Computed values

Crystal, Space group, Case, Theory, Remark, Mean atomic volume [A^3/atom], experiment
Hg2SeTe, P3m1, -, DFT-PBE, -, 33.9, -
trigonal scandium indium gallium nitride ScIn2GaN4, "P3m1, #156", at p = 7.5 GPa, DFT-PBE, -, 13.9, -
tetragonal HZO, "P-4m2, #115", -, MACE-MPA-0+D3(BJ) (machine-learned potential), -, 11.3, -
monoclinic Al5CoCuIrTi2, "Pm, #6", -, SevenNet-0 (machine-learned potential), -, 14.3, -
MoP, P-6m2, -, DFT-PBEsol, -, 14.1, volume = 14.35 Å³/atom (diffraction)
orthorhombic scandium indium nitride Sc3InN4, "Cmmm, #65", +1.2% isotropic strain within the (001) plane, DFT (LDA), -, 11.5, -
orthorhombic zirconium titanate, "Pmma, #51", uniaxial strain ε = +1.5% along [010], PET-MAD-S 1.6+D3(BJ) (machine-learned potential), -, 12.8, -
hexagonal AlMoCo6 intermetallic, "P-6m2, #187", -, EAM (force field), -, 12.3, -
orthorhombic Zr5TiCr4Ga6 intermetallic, "Amm2, #38", -, DFT-PBE, -, 17.0, -
trigonal tin silicide Sn3Si, "P3m1, #156", uniaxial strain ε = -1.5% along [0001], DFT-PBEsol, -, 30.5, -
trigonal HfS3SeW, "P3m1, #156", -, PBE+D3(BJ), -, 19.9, -
hexagonal PbBi5 intermetallic, "P-62m, #189", -, MACE-MPA-0 (machine-learned potential), -, 31.8, -
orthorhombic NiAuSn8 intermetallic, "C222, #21", -2% isotropic strain within the (001) plane, DFT (LDA), -, 22.2, -
hexagonal titanium molybdenum nitride TiMoN2, "P63/mmc, #194", at p = 16 GPa, DFT-r2SCAN, -, 9.4, -
double perovskite Ba2ScNbO6, Fm-3m, -, SevenNet-l3i5 (machine-learned potential), -, 14.5, -
tetragonal barium zirconium niobium oxide Ba2ZrNbO6, "P4/mmm, #123", uniaxial strain ε = -2% along [100], MACE-MPA-0 (machine-learned potential), -, 14.7, -
vacancy-ordered double perovskite potassium hexachlorotitanate, -, uniaxial strain ε = +1.6% along [110], PET-OMAD-S (machine-learned potential), -, 25.8, unstrained K2TiCl6 (Fm-3m): volume = 26.08 Å³/atom (diffraction)
orthorhombic yttrium scandium indium nitride YSc2InN4, "Cmme, #67", -, PET-MAD-S 1.6+D3(BJ) (machine-learned potential), -, 12.4, -
rhombohedral cadmium metastannate, "R3m, #160", -, MACE-MPA-0 (machine-learned potential), -, 13.9, -
rhombohedral lead mercury sulfide PbHgS2, "R3m, #160", at p = 4.5 GPa, r2SCAN+D3(BJ), -, 22.1, -
hexagonal sodium lithium sulfide Na3LiS4, "P-6m2, #187", uniaxial strain ε = -1% along [0001], DFT-PBE, -, 21.2, -
trigonal cadmium magnesium telluride CdMgTe2, "P3m1, #156", -, DFT (LDA), -, 33.4, -
TiSnS2Se2, P-6m2, at 6 GPa, PBE+D3(BJ), -, 19.3, -
4H-SiC, P63mc, -, non-SCC DFTB (tight binding), -, 10.5, SiC (R3m): volume = 10.33 Å³/atom (diffraction)
quartz (silica), "P3121, #152", -, PET-OMat-S (machine-learned potential), -, 13.3, volume = 12.62 Å³/atom (diffraction)
Ta, Im-3m, -, DFT-PBE, -, 18.2, volume = 18.01 Å³/atom (diffraction)
monoclinic indium gallium aluminum antimonide InGaAlSb3, "Cm, #8", -, DFT (LDA), -, 29.8, -
trigonal manganese zinc oxide MnZnO2, "P3m1, #156", treated as non-magnetic, DFT-PBEsol, -, 11.0, -
rock-salt gallium nitride, "Fm-3m, #225", -, WC, -, 9.6, GaN (P63mc): volume = 11.52 Å³/atom (diffraction)
tetragonal cesium sodium lead iodide CsNaPb2I6, "P4/mmm, #123", -, DFT-PBE, -, 52.6, -
cubic magnesium tantalum oxide MgTaO3, "Pm-3m, #221", -, DFT-PBE, -, 12.8, -
TiAl, P4/nmm, -, PET-MAD-S 1.6 (machine-learned potential), doubtful: it relaxed to a cell whose proportions differ from the given one's by over 8%, 16.5, -